Calculated properties

| compound | space group | measured | functional | energy of formation [eV/atom] |
|---|---|---|---|---|
| PbO | Cmcm | PbO (phase not stated): formation enthalpy = -217.86 kJ/mol (298 K) | r2SCAN+rVV10 | -1.23 |
| orthorhombic Ca2AsN3 | Cmc21 | - | DFT-r2SCAN | -0.78 |
| BaHgO2 | R-3m | - | DFT-r2SCAN | -1.78 |
| monoclinic Pt4Ge2SiB | P21 | - | DFT-PBEsol | -0.45 |
| SrZn15SeS15 | Pmn21 | - | r2SCANh | -1.08 |
| RbLaO2 | P63/mmc | - | r2SCAN+rVV10 | -2.89 |
| Mg15PdGa32O64 | C2/m | - | DFT-r2SCAN | -2.32 |
| monoclinic CsTa9W4GaBi4 | P2/m | - | DFT-r2SCAN | -0.07 |
| hexagonal CaNi4B | P6/mmm | - | DFT-PBEsol | -0.32 |
| cubic VTc2Ge | Fm-3m | - | r2SCAN+rVV10 | -0.38 |
| Ta5C3N3 | C2/m | - | DFT-PBEsol | -0.86 |
| CaMg3O4 | R-3m | - | DFT-r2SCAN | -2.96 |
| cubic Cd16S15 | I-43m | - | r2SCAN+rVV10 | -0.72 |
| GdAg7HgSn3Te4Se8 | P1 | - | DFT-r2SCAN | -0.38 |
| monoclinic ZrTi5N6 | C2/m | - | DFT-r2SCAN | -1.91 |
| tetragonal Sr3Ir8Ge7Si | P4mm | - | DFT-r2SCAN | -0.60 |
| cubic La3BiO6 | Ia-3 | - | DFT-r2SCAN | -3.06 |
| orthorhombic Hf6Ti2N9 | Immm | - | DFT-r2SCAN | -1.90 |
| monoclinic ReIr3Pt2 | P2/m | - | DFT-r2SCAN | -0.07 |
| triclinic KPbBiTeO6 | P1 | - | DFT-r2SCAN | -1.38 |
| monoclinic KBiO2 | C2/c | - | BEEF-vdW | -1.42 |
| rhombohedral Cd10Ga3O16 | R-3m | - | DFT-r2SCAN | -1.30 |
| rhombohedral CoNi3Si6P2 | R-3m | - | DFT-r2SCAN | -0.27 |
| TiMoAl2Si2 | Pmma | - | DFT-r2SCAN | -0.36 |
| 6H-cesium cadmium chloride | - | formation enthalpy = -873 kJ/mol, or -1.81 eV/atom (6-layer polytype, powder, 298.1 K, solution calorimetry) | r2SCAN+rVV10 | -1.86 |
| trigonal NaLa2S3 | P-3m1 | - | DFT-r2SCAN | -2.21 |
| KNi4Sc16Ge4Te16 | P-6m2 | - | r2SCAN+rVV10 | -1.23 |
| GaVO2 | R-3m | - | DFT-r2SCAN | -1.98 |
| YZrN2 | R-3m | - | DFT-PBEsol | -1.90 |
| tetragonal cupric oxide | I4/mmm | CuO (monoclinic, C2/c): formation enthalpy = -155.2 kJ/mol (298 K) | r2SCAN+U+rVV10 | -0.73 |
| trigonal Ti4Sb2S11 | P3 | - | r2SCAN+rVV10 | -1.11 |
| trigonal BaCu2SiTe2Se2 | P3121 | - | r2SCAN+rVV10 | -0.74 |